monoclinic ordered Ga0.25Al0.75 [C2/m, no. 12], +3% biaxial strain in the (001) plane; PET-OMAD-S (machine-learned potential); volume: 16.8 Å³/atom
hexagonal Ir2Si [P63/mmc, no. 194]; DFT (PBE); volume: 13.9 Å³/atom
tetragonal La2TiVO6 [P4/mmm, no. 123]; DFT (PBE); volume: 12.2 Å³/atom
tetragonal ordered Cd0.5Hg0.5Br2 [P-4m2, no. 115], +1.5% biaxial strain in the (001) plane; PET-MAD-S 1.6+D3(BJ) (machine-learned potential); volume: 33.0 Å³/atom
vacancy-ordered double perovskite Cs2HfCl6; PW91; volume: 34.1 Å³/atom
hexagonal ZrCr3B2 [P6/mmm, no. 191]; DFT (PBEsol); volume: 11.1 Å³/atom
orthorhombic K2TaNbO6 [Pmm2, no. 25]; MACE-MPA-0 (machine-learned potential); volume: 13.4 Å³/atom
cubic FeIr3 [Pm-3m, no. 221]; DFT (PBE) (remark: not the ground state); volume: 14.0 Å³/atom
tetragonal Ba2MnGe2O8 [P4bm, no. 100]; PBE+U; volume: 16.1 Å³/atom
hexagonal MoWP2I2 [P-6m2, no. 187]; PBE+D3(BJ); volume: 19.9 Å³/atom
orthorhombic W2CoNi [Pmmm, no. 47]; DFT (PBE); volume: 13.3 Å³/atom
trigonal Ta2Nb4C3 [P-3m1, no. 164]; PET-OMat-S (machine-learned potential); volume: 14.2 Å³/atom
2H-CuAlO2 [P63/mmc, no. 194], -1.2% biaxial strain in the (0001) plane; PBEsol+D3; volume: 9.6 Å³/atom [lab value: unstrained CuAlO2 (P63/mmc): volume 9.99 Å³/atom (diffraction)]
β-Fe2PO5, -0.5% uniaxial strain along [110]; PET-OMat-S (machine-learned potential); volume: 11.5 Å³/atom [lab value: unstrained Fe2PO5 (I41/amd): volume 11.13 Å³/atom (17 K, diffraction)]
CeH3O3 [P63/m]; DFT (PBE); volume: 10.1 Å³/atom
ε-InSe [P-6m2, no. 187], -0.8% biaxial strain in the (0001) plane; PBE+D3(BJ); volume: 29.0 Å³/atom
InAlAsSb [P3m1]; DFT (PBE); volume: 29.7 Å³/atom
rhombohedral PtCoO2 [R-3m, no. 166]; DFT (PBEsol); volume: 10.1 Å³/atom
orthorhombic PbMnCl6 [Pmma, no. 51]; rVV10; volume: 26.7 Å³/atom
1T-HfSe2 [P-3m1], at 3 GPa; r²SCAN+rVV10; volume: 23.4 Å³/atom
full-Heusler Ni2MnSn; TPSS; volume: 13.4 Å³/atom [lab value: volume 13.91 Å³/atom (diffraction)]
TaVSe5 [I4mm]; DFT (PBEsol); volume: 36.2 Å³/atom
beta-Si3N4, -1.2% uniaxial strain along [1-100]; PET-OMat-S (machine-learned potential); volume: 10.6 Å³/atom [lab value: unstrained Si3N4 (P63/m): volume 10.40 Å³/atom (295 K, diffraction)]
rhombohedral NaTiS2 [R-3m, no. 166]; PET-OMat-S (machine-learned potential); volume: 18.5 Å³/atom [lab value: volume 17.87 Å³/atom (diffraction)]
tetragonal Nb2O5 [I4/mmm, no. 139]; PET-OMAD-S (machine-learned potential); volume: 18.8 Å³/atom [lab value: Nb2O5 (C2/c): volume 11.91 Å³/atom (diffraction)]
Nb4CN2 [I4/mmm], +1.5% biaxial strain in the (001) plane; r2SCAN meta-GGA; volume: 12.4 Å³/atom
tetragonal Hf2TiSiO8 [I-4m2, no. 119], -1.2% uniaxial strain along [110]; AM05; volume: 11.3 Å³/atom
tetragonal PbTiO3, -1.2% biaxial strain in the (100) plane; DFT (PBE); volume: 13.8 Å³/atom [lab value: unstrained PbTiO3 (P4mm): volume 12.63 Å³/atom (diffraction)]
hexagonal La2Ru3Pt3B4 [P6/mmm, no. 191], -2% biaxial strain in the (10-10) plane; DFT (PBEsol); volume: 13.5 Å³/atom
Ga2Cu [P-3m1]; DFT (PBE); volume: 15.7 Å³/atom [lab value: Ga2Cu (P4/mmm): volume 15.59 Å³/atom (diffraction)]
rhombohedral Li2NbOsO6 [R3, no. 146]; MACE-MPA-0 (machine-learned potential); volume: 10.8 Å³/atom
AuCuSb [P4/nmm]; DFT (PBE); volume: 19.7 Å³/atom